- ordered In0.75Al0.25P0.25As0.75 [Pm]: r2SCAN+D3(BJ) calculated largest E_g near the Fermi energy 0.845 eV, calculated E_LUMO − E_HOMO 0.845 eV
- Tl6SI4 [P4/mnc], Te substituting for I, 1 in 16: CAM-B3LYP (remark: doubtful) calculated largest E_g near the Fermi energy 2.729 eV, calculated E_LUMO − E_HOMO 2.729 eV [measured: undoped Tl6SI4 (P4/mnc): band gap 2.1 eV]
- HMnNiO3 [Cmc21], Au substituting for Mn, 1 in 4: r2SCAN calculated largest E_g near the Fermi energy 1.361 eV, calculated E_LUMO − E_HOMO 1.361 eV
- CsSr2Nb3O10 [P4/mmm], neutral Sr vacancy, 32-atom cell: PBEsol (remark: doubtful: the moment doesn't fit the electron count, so bands are partly filled on this k-mesh) calculated largest E_g near the Fermi energy 1.407 eV, calculated E_LUMO − E_HOMO 0.000 eV
- ZrW2O8, As substituting for O (1-fold site) in a sheet, 1 in 24: HSE12s (remark: doubtful) calculated largest E_g near the Fermi energy 1.486 eV
- As2S5 [C2/c], I substituting for S (site 2 of 3), 1 in 20: GW (G0W0 from r2SCAN) calculated largest E_g near the Fermi energy 1.208 eV, calculated E_LUMO − E_HOMO 0.727 eV [measured: undoped As2S5 (amorphous): optical gap 2.2 eV (optical absorption edge)]
- RbCrC2O6 [R-3], neutral C vacancy, 40-atom cell: PBEsol calculated largest E_g near the Fermi energy 0.759 eV, calculated E_LUMO − E_HOMO 0.000 eV
- Ba2VO4 [P21/c], Se substituting for O (site 3 of 4), 1 in 16: B3PW91 (remark: doubtful) calculated largest E_g near the Fermi energy 2.297 eV
- K3B6O10Cl [R3m]: mTASK calculated largest E_g near the Fermi energy 9.487 eV, calculated E_LUMO − E_HOMO 9.487 eV
- MgCdZnSe3 [Cm], Hg substituting for Zn, 1 in 6: HSE06 calculated largest E_g near the Fermi energy 2.175 eV, calculated E_LUMO − E_HOMO 2.175 eV
- PdTl2F6 [Fm-3m], Sn substituting for Tl, 1 in 8: r2SCAN0 (remark: doubtful) calculated largest E_g near the Fermi energy 3.681 eV
- BaMgSiS4 [P21/m], Rb substituting for Ba, 1 in 4: HSE06 calculated largest E_g near the Fermi energy 3.333 eV, calculated E_LUMO − E_HOMO 0.000 eV
- TlMnAlF6 [P312], S substituting for F, 1 in 18: r2SCAN calculated largest E_g near the Fermi energy 1.708 eV, calculated E_LUMO − E_HOMO 0.900 eV
- MgInSiN3 [Cc], Ge substituting for Si, 1 in 8: HSE06 calculated largest E_g near the Fermi energy 3.226 eV, calculated E_LUMO − E_HOMO 3.226 eV
- CaTiN2 [Pmmn], P substituting for N (6-fold site), 1 in 16: HSE06 calculated largest E_g near the Fermi energy 1.627 eV, calculated E_LUMO − E_HOMO 1.627 eV
- NaRa2O6At [Fm-3m]: r2SCAN+D3(BJ)-ATM calculated largest E_g near the Fermi energy 3.282 eV, calculated E_LUMO − E_HOMO 1.513 eV
- Cd2Zn3Te5 [R3m], neutral Cd-on-Te antisite (site 3 of 5), 40-atom cell: r2SCAN calculated largest E_g near the Fermi energy 0.709 eV [measured: Cd0.4Zn0.6Te (alloy, zinc blende, F-43m): optical gap 1.7 eV (film, direct; thermally evaporated, annealed at 400 C in Ar, UV-VIS-NIR spectroscopy)]
- hexagonal InGaO3 [P63/mmc], Te substituting for Ga, 7.14% Te: r2SCAN+rVV10 calculated largest E_g near the Fermi energy 1.570 eV, calculated E_LUMO − E_HOMO 0.000 eV [measured: undoped InGaO3 (β-Ga2O3 type, C2/m): band gap 3.3 eV (approximate)]
- K2NiF4-type Ba2ZrO4, Rh substituting for Zr, 1 in 5: BEEF-vdW calculated largest E_g near the Fermi energy 2.280 eV, calculated E_LUMO − E_HOMO 0.000 eV
- NaBiHf2O6 [R3], P substituting for O (2-fold site), 1 in 18: HSE06 (remark: doubtful) calculated largest E_g near the Fermi energy 1.039 eV, calculated E_LUMO − E_HOMO 0.539 eV, largest local spin magnetic moment μ_spin 0.566 Bohr magnetons
- Ge2Bi2S2Te3 [R3m], neutral S on the Te site (next to 6 Bi), 36-atom cell: DD-PBE0 calculated largest E_g near the Fermi energy 0.419 eV, calculated E_LUMO − E_HOMO 0.419 eV
- Al7P5As2 [R3m], Te substituting for As (site 1 of 2), 1 in 8: optB88-vdW calculated largest E_g near the Fermi energy 1.397 eV, calculated E_LUMO − E_HOMO 0.000 eV
- GaAlNP [Cm]: r2SCAN calculated largest E_g near the Fermi energy 0.379 eV, calculated E_LUMO − E_HOMO 0.379 eV
- Sr2FeNbO6 [P21/c], neutral O vacancy (site 3 of 3), 40-atom cell: HSE06 (remark: not the ground state) calculated largest E_g near the Fermi energy 1.099 eV, calculated E_LUMO − E_HOMO 0.000 eV, net spin magnetization integrated over the cell 18 Bohr magnetons, largest local spin magnetic moment μ_spin 4.121 Bohr magnetons [measured: undoped Sr2FeNbO6 (cubic double perovskite, Fm-3m): band gap 2.06 eV]
- orthorhombic MgSiN2 [Pna21]: SCAN calculated largest E_g near the Fermi energy 4.767 eV, calculated E_LUMO − E_HOMO 4.767 eV [measured: band gap 5.6 eV (wurtzite-type superstructure, orthorhombic, powder, X-ray absorption and emission spectroscopy)]
- α-Ga2O3 [R-3c], Se substituting for O, 1 in 24: HSE06 calculated largest E_g near the Fermi energy 3.183 eV, calculated E_LUMO − E_HOMO 3.183 eV [measured: undoped Ga2O3 (α, corundum, R-3c): band gap 5.1 eV]
- TlO4Br [Pnma]: TM calculated largest E_g near the Fermi energy 2.831 eV, calculated E_LUMO − E_HOMO 2.831 eV
- β-TeO3, Ta substituting for Te, 1 in 8: r2SCAN+D3(BJ) calculated largest E_g near the Fermi energy 2.199 eV, calculated E_LUMO − E_HOMO 0.000 eV [measured: undoped TeO3 (VF3-type rhombohedral (phase I, beta-TeO3), R-3c): band gap 3.25 eV (powder)]
- Ba3SiO5 [I4/mcm], Mo substituting for Si, 1 in 4: evGW@r2SCAN (remark: doubtful) calculated largest E_g near the Fermi energy 2.339 eV
- Ba3Tm2O5Cl2 [I4/mmm], neutral Ba vacancy (12-fold site), 24-atom cell: HSE06 calculated largest E_g near the Fermi energy 4.891 eV, calculated E_LUMO − E_HOMO 0.000 eV, net spin magnetization integrated over the cell 10 Bohr magnetons, largest local spin magnetic moment μ_spin 1.980 Bohr magnetons
- rutile MgF2 [P42/mnm]: GW (G0W0 from r2SCAN) calculated largest E_g near the Fermi energy 11.65 eV, calculated E_LUMO − E_HOMO 11.65 eV [measured: band gap 12.2 eV]
- ordered Cd0.75Hg0.25Te [I-42m], Bi substituting for Te, 1 in 16: HSE06 (remark: doubtful) calculated largest E_g near the Fermi energy 0.472 eV, net spin magnetization integrated over the cell 1 Bohr magnetons [measured: Cd0.75Hg0.25Te (alloy, F-43m): optical gap 1.15 eV (film, electrodeposited as x = 0.72, annealed at 300 C with Hg loss, optical absorption)]